At the PBEsol level, K4BrF3 (Pm-3m, No. 221) shows a bulk modulus of 23 GPa.

According to r2SCAN, SnSi7 (P-43m, No. 215) has a calculated band gap of 0.38 eV.

According to PBEsol, TiAgAl2 (P4/mmm, No. 123) has a bulk modulus of 120 GPa.

At the PBEsol level, Pt3Al (I4/mcm) shows a density of 17.47 g/cm³, a mean distance to the nearest neighbour of 2.618 Å, a lattice constant a of 5.457 Å, a lattice constant c of 7.818 Å and a mean distance from the Al site to its 12 nearest neighbours of 2.744 Å. Experimentally, Pt3Al (phase not stated) has a density of 17.453 g/cm³ (X-ray).

At the PBEsol level, Al2BP3 (I-4m2, No. 119) shows a lowest optical phonon at the zone centre (negative if imaginary) of 118.2 cm⁻¹, a mean lattice thermal conductivity at 300 K of 44.15 W/(m K), a lattice thermal conductivity across the c axis at 300 K of 48.85 W/(m K) and a mean lattice thermal conductivity at 300 K with a single isotope of each element of 44.46 W/(m K).

At the PBEsol level, ScAg2 (I4/mmm, No. 139) shows a resistivity from phonons at 300 K (in the basal plane) of 8.820 μΩ cm, a resistivity from phonons at 300 K (along c) of 9.587 μΩ cm, an electron-phonon coupling constant λ of 0.137 and an electrons' mean free path at 300 K of 18.96 nm.

At the PET-OMAD-S (machine-learned potential) level, CaMg2Bi2 (P-3m1, No. 164) (at 2 GPa) (remark: without LO-TO splitting) shows a highest zone-center phonon of 243 cm-1.

At the PBE+D4 level, rock-salt RbH (Fm-3m) shows an electron effective mass of 0.48 m_e.

According to PBEsol, zinc-blende cadmium telluride has a volume of 33.9 Å³/atom. Experimentally, it has a volume of 34.01 Å³/atom (diffraction).

At the r2SCAN level, TiWCuAl (F-43m, No. 216) shows a bulk modulus of 162 GPa.

According to LDA, α-Ti (P63/mmc) (-3.6% biaxial strain in the (0001) plane) has a resistivity times mean free path, ρλ (along c) of 8.516 10⁻¹⁶ Ω m², an energy relative to the unstrained cell of 28.91 meV/atom and a mean in-plane stress, positive in tension of -7.723 GPa.

At the r2SCAN level, AgCuAl2 (Pmm2, No. 25) shows a density of states within about 0.2 eV of the Fermi level of 0.223 states/eV per atom, a mean Fermi velocity of 8.793 10⁵ m/s, a Drude plasma energy (mean over directions) of 6.100 eV and a resistivity times mean free path, ρλ (mean over directions) of 14.04 10⁻¹⁶ Ω m².

At the Tersoff (force field) level, Ge2Si (I4_1/amd, No. 141) (+3% biaxial strain in the (001) plane) shows an energy relative to the unstrained cell of 17.75 meV/atom and a mean in-plane stress, positive in tension of 4.199 GPa.

At the PBEsol level, GaAl2Sb3 (I-4m2, No. 119) shows a density of 4.650 g/cm³, a mean distance to the nearest neighbour of 2.662 Å, a lattice constant a of 4.356 Å, a lattice constant c of 18.41 Å and a mean distance from the Sb site to its 4 nearest neighbours of 2.664 Å.

According to LDA, rock-salt CaS (Fm-3m) (-1.5% biaxial strain in the (001) plane) has a hole mass (harmonic mean over directions) of 0.442 m_e, an energy relative to the unstrained cell of 5.469 meV/atom and a mean in-plane stress, positive in tension of -2.834 GPa.

At the PBEsol level, face-centered cubic gold (at 3 GPa) shows an elastic constant C44 of 41.72 GPa, a Poisson's ratio (Hill average) of 0.432, a longitudinal speed of sound in a polycrystal of 3.432 km/s, a transverse speed of sound in a polycrystal of 1.188 km/s and an elastic Debye temperature of 157.3 K. Experimentally, Au (3-layer polytype, Fm-3m) at ambient pressure has a Debye temperature of 170 K (calorimetric, Debye curve fitted where Cm = half of 3R). Experimentally, Au (Fm-3m) at ambient pressure has a Poisson's ratio of 0.42 (hard drawn), a longitudinal speed of sound of 3240 m/s (293 K, hard drawn) and a transverse speed of sound of 1.2 km/s (approximate). Experimentally, Au (fcc, Fm-3m) at ambient pressure has a C44 of 42 GPa (298 K).

At the r2SCAN level, PtCoO2 (R-3m, No. 166) (+1.5% biaxial strain in the (0001) plane) shows a volume of 10.5 Å³/atom.

According to LDA, rhombohedral Ba2BiTaO6 has a formation energy of -2.98 eV/atom.

At the PW91 level, A15 V3Co (remark: doubtful) shows a density of states within about 0.2 eV of the Fermi level of 0.804 states/eV per atom.

According to PBE+D3(BJ), c-boron arsenide (+4.5% uniaxial strain along [111]) has an electron effective mass of 0.33 m_e.

According to PBEsol, fluorite-type strontium fluoride has a lattice constant a of 5.757 Å, a density of 4.372 g/cm³, a mean distance to the nearest neighbour of 2.493 Å, a shortest distance from F to its first shell of neighbours of 2.493 Å and a longest distance from F to its first shell of neighbours of 2.493 Å. In experiments on it, a = 5.8 Å (300 K) and the density is 4.24 g/cm³ (293 K).

At the PBEsol level, K2PdC2 (P-3m1, No. 164) (+1% uniaxial strain along [0001]) (remark: doubtful) shows a mean lattice thermal conductivity at 300 K of 7.259 W/(m K), a lattice thermal conductivity along the c axis at 300 K of 17.79 W/(m K) and a mean lattice thermal conductivity at 300 K with a single isotope of each element of 7.431 W/(m K).

At the TPSS level, B1 sodium iodide shows a volume of 34.5 Å³/atom. As measured, it has a volume of 33.90 Å³/atom (diffraction).

According to PBEsol, sodium hydrogen difluoride (R-3m, No. 166) (at 4 GPa) has a change in volume of -9.604 %.

According to PET-OMAD-S (machine-learned potential), YSc3Sb4 (Pm-3m, No. 221) has a transverse speed of sound in a polycrystal of 2.477 km/s and an elastic Debye temperature of 278.6 K.

According to r2SCAN, CaLi (Pm-3m, No. 221) has an elastic constant C44 of 11.22 GPa, a Drude plasma energy (mean over directions) of 5.695 eV, a resistivity times mean free path, ρλ (mean over directions) of 11.06 10⁻¹⁶ Ω m², a Poisson's ratio (Hill average) of 0.281, a longitudinal speed of sound in a polycrystal of 4.798 km/s and a transverse speed of sound in a polycrystal of 2.647 km/s.

According to PBEsol, δ-AuSn (P63/mmc) (+1.6% biaxial strain in the (11-20) plane, other dimensions held) has a calculated band gap of 0.00 eV. Measurements on unstrained AuSn (B8_1, P63/mmc) find a band gap of 0 eV (a metal, no gap).

According to PBEsol, AlGaP2 (P-4m2, No. 115) has an elastic Debye temperature of 472.3 K.

At the PBEsol level, zinc-blende SnGe (+3% biaxial strain in the (001) plane, other dimensions held) shows a density of states within about 0.2 eV of the Fermi level of 0.076 states/eV per atom, an energy relative to the unstrained cell of 16.28 meV/atom and a mean in-plane stress, positive in tension of 2.931 GPa.

At the TPSS level, Hf2VB6 (R-3m, No. 166) (remark: doubtful: it includes the strain energy of another functional's geometry) shows an energy of mixing from HfB2 and VB2 in the P6/mmm structure of 68.09 meV/atom.

At the r2SCAN level, Ge3Si (P-4m2) (+4.5% uniaxial strain along [001], other dimensions held) shows a mean distance to the nearest neighbour of 2.456 Å, a shortest distance from Si to its first shell of neighbours of 2.446 Å and a longest distance from Si to its first shell of neighbours of 2.446 Å.

At the PBEsol level, VTaO4 (I-4m2, No. 119) shows a bulk modulus of 174 GPa.